Compound; Space group; System; Theory; Remark; Result; expt.
In6N4PAs; P3m1; -; mBEEF; -; theoretical gap between filled and empty levels 0.000 eV; -
ZnCuIrY3Mg3; No. 143; neutral interstitial carbon atom (C_i), 27-atom supercell, referenced to the pure elements; r2SCAN meta-GGA; -; defect formation energy 0.57 eV; -
Ni4Pt; No. 87; neutral missing platinum atom (VPt), supercell of 30 atoms, under nickel-rich conditions; HSE06 hybrid DFT; doubtful: it includes the strain energy of another functional's geometry; defect formation energy 0.08 eV; -
Ga2Al6N7P; P3m1; neutral Al-on-Ga antisite (next to 4 N), 48-atom cell, from the pure elements; SG4; doubtful: it includes the strain energy of another functional's geometry; defect formation energy -1.63 eV; -
CuPN2; No. 122; iron atom occupying a phosphorus lattice site (FeP), 1-in-8 replacement; PET-OMat-S (machine-learned potential); -; substitution energy 1.66 eV; -
AlCu7; No. 225; neutral missing copper atom (VCu) (next to 12 Cu), calculated in a cell of 32 atoms; MS-PBEl; -; density of states within about 0.4 eV of the Fermi level 0.295 states/eV per atom; -
HfZrO4 (hafnium zirconate); No. 125; -; HSE06 hybrid DFT; -; volume 11.0 Å³/atom; -
PtMnGe; No. 187; -; PBEsol+SOC; -; net moment 1.17 μB/atom; PtMnGe (P-62c): saturation moment per atom 1.1 μB (powder, 1.8 K, SQUID magnetometry)
cubic diamond (carbon); -; (111) surface, 8.2 Å slab, dangling bonds saturated with H; r2SCAN meta-GGA; -; electron affinity 0.45 eV; -
fcc elemental iron; No. 225; aluminum on a lattice site (AlFe), 1-in-27 replacement; r2SCAN meta-GGA; -; "lattice constant a 3.651 Å; mean distance from the doped site to its 12 nearest neighbours 2.574 Å; change in volume per atom -0.145 %"; -
InSbTe2; P21/m; sheet, 2 layers; DFT-LDA; -; work function 4.34 eV; -
PdIrY2C; No. 123; neutral missing iridium atom (VIr), calculated in a cell of 40 atoms; r2SCAN meta-GGA; -; "mean outward shift of the defect site's first shell of neighbours -0.004 Å; largest shift of a host atom 0.132 Å"; -
NaO2Cl; No. 15; (110) surface, thickness t = 12.9 Å; HISS; -; electron affinity 1.02 eV; -
RuSrP2O8; No. 12; -; HSE06 hybrid DFT; -; "theoretical gap between filled and empty levels 1.973 eV; largest spin moment on one atom 1.293 μB"; -
Sn2Pd4Ca; No. 140; (101) surface, thickness t = 14.5 Å; DFT (PBEsol); -; surface energy 1.26 J/m2; -
Sb5Se8; No. 216; chlorine atom occupying a selenium lattice site (ClSe) (3-fold site), 1-in-32 replacement; rev-vdW-DF2; doubtful: the cells may differ in a second way, such as a distortion that only some of them made, so their differences needn't come from the stated change; density of states within about 0.4 eV of the Fermi level 0.333 states/eV per atom; -
CuK2BrCl6; No. 139; -; TM; -; volume 27.5 Å³/atom; -
CsIO3 (caesium iodate); No. 31; (110) surface, thickness t = 15.0 Å; HSE12s; -; electron affinity 1.91 eV; -
Y3ScO6; R-3; Mn substituting for Sc (site 2 of 2), 1 in 4; r2SCAN meta-GGA; doubtful: two programs disagree under PBEsol; substitution energy 6.01 eV; -
Hf3Ti3AlIn; Pmm2; -; r2SCAN meta-GGA; -; "density of states within about 0.4 eV of the Fermi level 0.883 states/eV per atom; energy of mixing from Hf3Ti3Al2 and Hf3Ti3In2 in the Pmm2 structure 11.71 meV/atom"; -
GaRh2LaGe; No. 107; tin atom occupying a gallium lattice site (SnGa), 1-in-5 replacement; SOGGA; -; density of states within about 0.4 eV of the Fermi level 0.512 states/eV per atom; -
Cu2Ni12PtAl; No. 139; -; HSE06 hybrid DFT; -; "density of states within about 0.4 eV of the Fermi level 0.262 states/eV per atom; spin polarisation near the Fermi level -11.16 %; largest spin moment on one atom 0.982 μB"; -
ZrCu2Tl2S4; No. 12; -; DFT (PBEsol); -; lowest optical phonon at the zone centre (negative if imaginary) 32.80 cm⁻¹; -
In4Ga3As2Sb5; P1; neutral In vacancy (site 2 of 4), 28-atom cell, from the pure elements; PET-OMat-S (machine-learned potential); -; defect formation energy 0.11 eV; -
cubic FeBaO3; -; -; vdW-DF-cx; -; "density of states within about 0.4 eV of the Fermi level 0.267 states/eV per atom; largest spin moment on one atom 2.929 μB"; -
FePtPdNi; I-4m2; -; DFT (PBEsol); -; "density of states within about 0.4 eV of the Fermi level 1.054 states/eV per atom; spin polarisation near the Fermi level -31.63 %; largest spin moment on one atom 3.086 μB"; -
Cu2La2O5; No. 55; tungsten atom occupying a lanthanum lattice site (WLa), 1-in-8 replacement; r2SCAN meta-GGA; doubtful; substitution energy 3.94 eV; -
PdPtTe3S; No. 156; -; r²SCAN+D3(BJ); -; energy of formation -0.36 eV/atom; -
NbScSi; No. 129; neutral missing niobium atom (VNb), 24-atom supercell, referenced to the pure elements; rSCAN; doubtful: it includes the strain energy of another functional's geometry; defect formation energy 2.30 eV; -
AlAu4; No. 87; -; r²SCAN+SOC; -; density of states within about 0.2 eV of the Fermi level 0.284 states/eV per atom; -
TiTa2NbC4; P4mm; -; r²SCAN+SOC; -; energy of formation -0.84 eV/atom; -
Zr2Ni2Li; P4/mbm; -; HSE06 hybrid DFT; doubtful: it includes the strain energy of another functional's geometry; energy of formation -0.25 eV/atom; -